Computed values

Calculations on the yttrium indium aluminum nitride YIn<sub>2</sub>AlN<sub>4</sub> (space group No. 6) with DFT-PBEsol (remark: doubtful) yield a mean electronic relative permittivity of 7.081 and a long-wavelength refractive index (mean over directions) of 2.661.

In experiments on ScNbO4 (monoclinic wolframite-type, P2/c), the band gap is 4.8 eV (powder, UV-vis diffuse reflectance). Calculations on ScNbO4 (space group I41/a) with HISS yield a calculated smallest direct gap of 6.172 eV.

With DFT (r2SCAN), we obtain for ordered NaBa<sub>0.5</sub>Sr<sub>0.5</sub>Bi (space group No. 115) a formation energy of -0.87 eV per atom.

With DFT (r2SCAN), we obtain for BaSiN2 (space group I-42d) (remark: without LO-TO splitting) a highest zone-center phonon of 996 cm⁻¹.

In the lab, NaTaO3 (Pnma) shows a density of 7.127 g/cm³ (single crystal). Calculations on sodium tantalum oxide (space group No. 65) with hybrid DFT (HSE06) yield a density of 6.521 g/cm³, a mean distance to the nearest neighbour of 2.075 Å, a lattice constant a of 5.682 Å, a lattice constant b of 11.54 Å, a lattice constant c of 3.912 Å and a mean distance from the Na site to its 12 nearest neighbours of 2.856 Å.

Calculations on ordered PbHg<sub>0.5</sub>Zn<sub>1.5</sub>O<sub>3</sub> (space group No. 156) with hybrid DFT (HSE06) yield a calculated smallest direct gap of 1.352 eV and a hole mass (harmonic mean over directions) of 2.528 m_e.

Calculations on the tungsten boride W<sub>2</sub>B<sub>3</sub> (space group No. 44) with DFT (LDA) (remark: doubtful: it includes the strain energy of another functional's geometry) yield a formation energy of -0.34 eV per atom.

With hybrid DFT (HSE06), we obtain for Al<sub>2</sub>AsSbO<sub>8</sub> (space group No. 65) (remark: without LO-TO splitting) a highest zone-center phonon of 869 cm⁻¹.

With TPSSh, we obtain for the palladium vanadium oxide PdV<sub>2</sub>O<sub>6</sub> (space group No. 2) (fixed CuV<sub>2</sub>O<sub>6</sub> cell) a calculated smallest direct gap of 1.865 eV.

Calculations on CaInSeS (space group No. 160) with PET-MAD-S 1.6 (machine-learned potential) yield an elastic constant C44 of 34.70 GPa, a Poisson's ratio (Hill average) of 0.263, a longitudinal speed of sound in a polycrystal of 4.356 km/s, a transverse speed of sound in a polycrystal of 2.472 km/s and an elastic Debye temperature of 280.9 K.

With PET-OMat-S+D3(BJ) (machine-learned potential), we obtain for BaSr<sub>2</sub>ZnSi<sub>2</sub>O<sub>8</sub> (space group No. 164) (-2.25% equibiaxial strain in (11-20)) an energy relative to the unstrained cell of 9.653 meV/atom and a mean in-plane stress, positive in tension of -5.387 GPa.

Calculations on ZrPt<sub>2</sub>SSe<sub>5</sub> (space group No. 156) with r²SCAN+D3(BJ) yield a lattice constant a of 3.707 Å, a lattice constant c of 16.55 Å, a density of 7.658 g/cm³, a mean distance to the nearest neighbour of 2.545 Å, a shortest distance from S to its first shell of neighbours of 2.435 Å and a longest distance from S to its first shell of neighbours of 2.435 Å.

With hybrid DFT (HSE06), we obtain for Al<sub>4</sub>P<sub>2</sub>BiSb (space group No. 115) (remark: doubtful) a hole mass (harmonic mean over directions) of 0.225 m_e.

With DFT (r2SCAN), we obtain for MgZn<sub>5</sub>S<sub>4</sub>Se<sub>2</sub> (space group No. 156) (-1% equibiaxial strain in (0001)) an energy relative to the unstrained cell of 1.868 meV/atom and a mean in-plane stress, positive in tension of -1.440 GPa.

With r²SCAN+rVV10, we obtain for the Sc-Ti-Au compound ScTiAu<sub>2</sub> (space group No. 123) a volume of 18.1 Å³ per atom.

With MACE-MPA-0+D3(BJ) (machine-learned potential), we obtain for Li<sub>2</sub>TlBiI<sub>4</sub>Br<sub>2</sub> (space group No. 1) a bulk modulus of 14 GPa.

Calculations on the Sr-Zr-Au compound SrZrAu<sub>2</sub> (space group No. 123) (fixed SrZrPt<sub>2</sub> cell) with DFT-PBEsol yield a calculated band gap of 0.00 eV.

Experiment gives unstrained BiSBr (Pnma) a volume of 26.00 Å³/atom (diffraction). Calculations on bismuth sulfide bromide (space group No. 11) (+0.8% equibiaxial strain in (100)) with MACE-MPA-0+D3(BJ) (machine-learned potential) yield a volume of 30.6 Å³ per atom.

With N12-SX, we obtain for NbMoSeTe<sub>3</sub> (space group No. 156) a largest spin moment on one atom of 0.339 μB.

With hybrid DFT (HSE06), we obtain for the Ta-Nb-W compound Ta<sub>4</sub>NbW (space group No. 12) (-0.8% equibiaxial strain in (010)) a volume of 17.5 Å³ per atom.

With PET-OMAD-S (machine-learned potential), we obtain for ScAu2Zn (space group Fm-3m) a volume of 16.9 Å³ per atom.

Calculations on Rb<sub>3</sub>NaAuICl<sub>2</sub> (space group No. 6) (under +0.75% shear between [100] and [010]) with DFT-PBEsol yield a lowest optical phonon at the zone centre (negative if imaginary) of 27.76 cm⁻¹.

Calculations on ordered Cd<sub>2</sub>PdGa<sub>0.5</sub>Al<sub>0.5</sub> (space group No. 187) with DFT (r2SCAN) yield a density of 8.560 g/cm³, a mean distance to the nearest neighbour of 2.709 Å, a lattice constant a of 4.397 Å, a lattice constant c of 8.797 Å and a mean distance from the Cd site to its 11 nearest neighbours of 2.936 Å.

Calculations on tellurium(IV) oxide (space group No. 26) with PET-OMat-S+D3(BJ) (machine-learned potential) yield a lowest optical phonon at the zone centre (negative if imaginary) of -60.42 cm⁻¹.